formula  space group  case  functional  result  experiment
OsB  P6̄m2  -  r²SCAN, at 300 K with vibrations  V(300 K) from r2SCAN with phonon contributions 10.39 Å^3/atom  -
Sn₅S₆  C2/m  -  r²SCAN+rVV10  formation energy -0.43 eV atom⁻¹  -
CaNa₂I₄  Cmmm  -  r²SCAN+rVV10  magnetization M 0.00 μB/atom  -
wolframite-type TaScO₄  -  -  r²SCAN  computed smallest valence-to-conduction band separation at the same k-point 4.66 eV  -
AlLu₃O₆  R3̄  -  r²SCAN  bulk modulus K 177 GPa  -
NbCrGe  P-62m  -  PBEsol  average volume per atom 14.3 Å^3/atom  -
TiP₂S₆  Fdd2  -  r²SCAN+rVV10  reaction energy for loss of solid sulfur 0.41 eV per S atom; weight loss as sulfur in the first decomposition step 42.4 %  -
tetragonal Cr₂FeO₄  -  -  G0W0@HSE06  minimum spin-conserving direct band gap (HSE06+G0W0) 3.15 eV; CBM exchange splitting (G0W0, HSE06 starting point) 0.05 eV; HSE06+G0W0 band gap 3.09 eV; exchange splitting of the valence band maximum from G0W0 on top of HSE06 1.92 eV  Cr2FeO4 (Fddd): band gap 2.5 eV (single crystal, 10 K, optical conductivity onset from reflectivity)
YFe4Ge2  P42/mnm  no spin  r²SCAN  mass density 7.94 g/cc; cohesive energy 4.28 eV atom⁻¹; electronic DOS g(E_F) 1.651 per eV per atom  -
Fe2Be  I4/mcm  -  r²SCAN  magnetization M 1.64 μB/atom  -
CdNaCsS₂  I4̄m2  -  HSE06  computed electronic band gap 2.72 eV  -
Co₆Y₁₂Te  Im3̄  -  r²SCAN  mass density 5.54 g/cc; energy above the lowest-energy combination of other phases 31 meV/atom; cohesive energy 4.43 eV atom⁻¹; electronic DOS g(E_F) 0.57 per eV per atom  -